formula, symmetry, system, functional, remark, result, observed
cubic AlWTaTi, F-43m, -, SOGGA, without LO-TO splitting, ω_max(Γ) 330 cm^-1, -
trigonal K2RbI3, P-3m1, -, HSE, -, calculated minimum vertical band gap 4.885 eV, -
Nb, Im-3m, -1.5% uniaxial strain along [001], r²SCAN, -, density 8.603 g/cm^3; average nearest-neighbour interatomic distance 2.856 Å; shortest center-to-vertex distance in the Nb coordination polyhedron 2.856 Å; d_max from Nb to its first coordination shell 2.856 Å; mean ε_trans 0.563 %, unstrained Nb (Im-3m): density 8.57 g/cm³ (at STP)
Pt3S8, R-3, -, r²SCAN, -, calculated VBM–CBM gap 0.00 eV, -
cubic TiCu3LiTe4, P-43m, +4.5% (111) biaxial strain, GGA-PBEsol, -, strain energy 17.35 meV/atom; average of the two in-plane principal stresses (tension taken as positive) 2.534 GPa, -
tetragonal BiInScO2, I4mm, -, LDA, -, DOS within ~0.4 eV of E_F 0.210 states/eV per atom, -
cubic MoWNb2, Fm-3m, -, GGA-PBEsol, -, lowest ω_opt(Γ) (< 0 if imaginary) 178.6 cm^-1; electron-phonon coupling strength λ 0.264; electronic mean free path ℓ at 300 K 16.75 nm, -
TiRh2Si, Fmmm, -, r²SCAN, -, calculated VBM–CBM gap 0.00 eV, -
tetragonal GaRu2P, P4/mmm, -, vdW-DF2, -, atomic volume 14.4 A^3/atom, -
monoclinic Na3Fr2Cl5, C2/m, -, PET-MAD-S 1.6 (machine-learned potential), -, Voigt–Reuss–Hill shear modulus 8.20 GPa; Young's modulus (Voigt–Reuss–Hill average) 21.48 GPa; Γ-point frequency of the computational cell's topmost phonon branch 175.8 cm^-1; ν_VRH 0.310; aggregate compressional wave velocity V_P 2.843 km s⁻¹; polycrystalline transverse sound velocity 1.493 km s⁻¹, -
Ag3Cd2BiO6, C2/m, -, r²SCAN, -, atomic volume 15.7 A^3/atom, -
tetragonal In2CaSe4, I422, -, GGA-PBEsol, -, stiffness matrix element C13 17.41 GPa; stiffness matrix element C33 99.31 GPa; stiffness matrix element C44 16.11 GPa; ν_VRH 0.302; aggregate compressional wave velocity V_P 3.262 km s⁻¹; polycrystalline transverse sound velocity 1.737 km s⁻¹, -
trigonal SnVS2Se2, P-3m1, -, rVV10, -, incompressibility 39 GPa, -
monoclinic SnCdSiO5, C2/c, -, M06-2X, -, calculated minimum vertical band gap 7.651 eV, -
tetragonal GaIn3Sc4Sr4, I4mm, -1% uniaxial strain parallel to [110], optB88-vdW, -, DOS within ~0.4 eV of E_F 0.766 states/eV per atom, -
CuTlSe2, I-42d, -, PET-OMAD-S (machine-learned potential), -, atomic volume 25.1 A^3/atom, volume 24.81 Å³/atom (diffraction)
tetragonal AlBa3O4F, I4/mcm, -, GGA-PBEsol, -, atomic volume 16.3 A^3/atom, -
TeO3, R-3c, +1.6% biaxial strain in the (10-10) plane, PET-MAD-S 1.6 (machine-learned potential), -, strain energy 5.331 meV/atom; average of the two in-plane principal stresses (tension taken as positive) 4.537 GPa, -
tetragonal FeTi4, I4/m, -, HSE, -, atomic volume 15.3 A^3/atom, -
trigonal Ga2V3HfC2, P3m1, -, GGA-PBEsol, -, lowest ω_opt(Γ) (< 0 if imaginary) 82.39 cm^-1; phonon resistivity ρ_ph perpendicular to c at T = 300 K 33.94 uOhm cm; c-axis electron-phonon resistivity at 300 K 53.87 uOhm cm; electron-phonon coupling strength λ 0.289; electronic mean free path ℓ at 300 K 5.147 nm, -
rhombohedral In2As2STe5, R3m, -, rVV10, without LO-TO splitting, ω_max(Γ) 208 cm^-1, -
hexagonal GaLa2Si2Ge, P-6m2, -, GGA-PBEsol, -, incompressibility 79 GPa, -
orthorhombic RhIr2ScB2, Cmmm, -, r²SCAN, -, lattice constant a 5.412 Å; length of lattice vector b 9.296 Å; unit-cell parameter c 3.043 Å; density 12.02 g/cm^3; average nearest-neighbour interatomic distance 2.318 Å, -
monoclinic SnCdPAs, Cc, -, HSE, -, atomic volume 26.9 A^3/atom, -